Calculated properties

Formula, Symmetry, Case, observed, Theory, Remark, Result
aluminium monotelluride, "P6_3/mmc, no. 194", -, -, r2SCAN+D3(BJ)-ATM, -, volume 24.7 Å^3/atom
Al2CoFe2Ga2, "Fmmm, no. 69", 1:1 superlattice, -, PET-OMat-S (machine-learned potential), -, E_f -0.26 eV per atom
Zr2Al3, Fdd2, -, -, HSE06, -, N(E) within ~0.4 eV of EF 0.409 states/eV per atom
Ba2CsKSb2, "P-3m1, no. 164", 1:1 superlattice, -, LDA, doubtful: it includes the strain energy of another functional's geometry, E_f -0.83 eV per atom
Bi2Po3, -, two-dimensional structure, -, r2SCAN+D3(BJ), -, E_f -0.07 eV per atom
monoclinic cobalt monogermanide, "C2/m, no. 12", -, -, r²SCAN, -, Ge–neighbour distance averaged over the 6 closest atoms 2.406 Å
AGS, "P-4m2, no. 115", -, "AgGaS2 (chalcopyrite, I-42d): band gap 2.7 eV (298 K)", LDA, -, calculated band-gap energy 0.45 eV
CeIrSi, "I4_1md, no. 109", -, CeIrSi (P213): volume 20.75 Å³/atom (diffraction), HSE06, -, volume 19.7 Å^3/atom
CoIrLiSi, "F-43m, no. 216", 1:1 superlattice, -, r²SCAN, -, ρ 10.75 g cm⁻³; average nearest-neighbor distance 2.430 Å; unit-cell edge length a 5.612 Å; Co–neighbour distance averaged over the 8 closest atoms 2.430 Å; Ir–neighbour distance averaged over the 8 closest atoms 2.430 Å
AgAuIn4, "P-6m2, no. 187", 3:3 superlattice, -, HSE12s, -, calculated band-gap energy 0.00 eV
Ge2LaNi, "Cmcm, no. 63", -, -, PBEsol, -, N(E) within ~0.4 eV of EF 0.441 states/eV per atom
GaPdZr, "P6_3/mmc, no. 194", -, -, vdW-DF-cx, -, calculated band-gap energy 0.00 eV